Calculated properties

When NaBa4Sb3O12 (Im-3m) is calculated with HSE06, the calculated band gap is 3.70 eV.

When sulvanite (Cu3VS4) is calculated with AM05, the calculated band gap is 1.06 eV. When it is measured, the band gap is 1.3 eV (infrared absorption edge).